Computed values

| Crystal | Space group | Case | Functional | Volume [Å³ per atom] | expt. |
|---|---|---|---|---|---|
| SmSF | P4/nmm | at 12 GPa | r2SCAN meta-GGA | 15.8 | SmSF (P4/nmm) at ambient pressure: volume = 17.29 Å³/atom (diffraction) |
| C3H20Cl2N2O5Pt | P-1 | at 0.5 GPa | r2SCAN+rVV10 | 8.5 | C3H20Cl2N2O5Pt (P-1) at ambient pressure: volume = 9.32 Å³/atom (150 K, diffraction) |
| SeBr3 | Cm | - | PET-OMat-S+D3(BJ) (machine-learned potential) | 31.4 | - |
| LiCo2SbSe4 | I-42m | - | DFT (PBEsol) | 21.8 | - |